DFT results

1. spinel MgRh2O4 (Fd-3m): r2SCAN r2SCAN full-QHA average linear CTE at 300 K 4.6 10⁻⁶/K, percentage of the positive CTE contribution offset by negative-Grüneisen modes at 300 K (r2SCAN) 7 %, lattice heat conductivity over linear thermal expansivity (λ_lat/α) at 300 K with the r2SCAN functional 12.32 MW/m
2. Ca3Al2N4 (C2/c): HSE06 ΔEf -1.16 eV per atom
3. beryllium monoxide (BeO) (Pnma): r²SCAN+rVV10 bulk elastic modulus 206 GPa; vs experiment: BeO (P63mc): bulk modulus 224.4 GPa
4. GaI2Pd5 (I4/mmm): r2SCAN magnetic moment per atom 0.00 μ_B/atom
5. ordered Ga0.5Al0.5P (P-4m2), carriers: electrons: a thermal average over PBEsol's bands (fitted to HSE06's, with spin-orbit coupling) m*_cond (electrons, HSE06 bands) 0.484 m_0
6. Tl2Pb2VO5 (P21/m), temperature: 300: Boltzmann equation in PET-OMat, on a structure that the potential relaxed and DFT didn't average phonon thermal conductivity at 300 K from Boltzmann transport with an ML potential 0.68 W/(m K), κL along the highest-κL direction (BTE, MLIP, 300 K) 1.17 W/(m K), min. principal κL (300 K, BTE, MLIP) 0.38 W/(m K), max/min LTC anisotropy at 300 K (MLIP-BTE) 3.07, average lattice thermal conductivity without isotope scattering at 300 K from the Boltzmann transport equation with a machine-learned interatomic potential 0.68 W/(m K), phonon ⟨Γ/ω⟩ at 300 K (MLIP, BTE) 7.19 %
7. Cr2FO4 (P4/n): r2SCAN volume per atom 11.6 Å^3/atom
8. Cs2Ni2O12Se3 (P213), temperature: 300: Boltzmann equation in PET-OMat, on a structure that the potential relaxed and DFT didn't (remark: without scattering by spins) average phonon thermal conductivity at 300 K from Boltzmann transport with an ML potential 0.77 W/(m K), κL along the highest-κL direction (BTE, MLIP, 300 K) 0.77 W/(m K), min. principal κL (300 K, BTE, MLIP) 0.77 W/(m K), max/min LTC anisotropy at 300 K (MLIP-BTE) 1.00, average lattice thermal conductivity without isotope scattering at 300 K from the Boltzmann transport equation with a machine-learned interatomic potential 0.77 W/(m K), MLIP lattice thermal conductivity in the a direction at 300 K from the phonon BTE 0.77 W/(m K)
9. Li8Na4PSn3 (Pm-3m): r2SCAN ΔEf -0.40 eV per atom
10. KMgO12Pb2V3Zn (Cc): r²SCAN+U volume per atom 13.9 Å^3/atom
11. InRh2Sc (P63/mmc): r2SCAN ρph(300 K) along the best-conducting direction (r2SCAN, SOC-corrected where applicable) 55.80 μΩ·cm
12. BaPt5Si(201) surface (P4/mmm): PBEsol (remark: perhaps lowered by a distortion) surface energy σ 0.77 J/m²
13. LaGd4Y3O8Te2F4 (P4mm): r2SCAN largest local moment 6.85 Bohr magnetons, μ_0M_s 0.00 T, energy gain of the FM state over the most stable alternative spin configuration -3 meV per magnetic atom
14. nickel(II) bromate (Ni(BrO3)2) (P21), temperature: 300: HSE06 (remark: without scattering by spins) largest eigenvalue of the κl tensor at 300 K (HSE06 + BTE) 1.41 W/(m K), average isotopically pure lattice thermal conductivity at 300 K (BTE, HSE06) 1.04 W/(m K), lattice thermal conductivity along the a axis at 300 K from the Boltzmann transport equation with HSE06 1.40 W/(m K), phononic thermal conductivity κph parallel to the crystallographic b axis at 300 K from the BTE at the HSE06 level 0.57 W/(m K), κL,c (300 K, BTE, HSE06) 1.13 W/(m K)
15. PtSSn(110) surface (P213): r2SCAN surface energy σ 1.15 J/m²
16. O12Si5Zn2 (P212121): HSE06 theoretical band gap 5.78 eV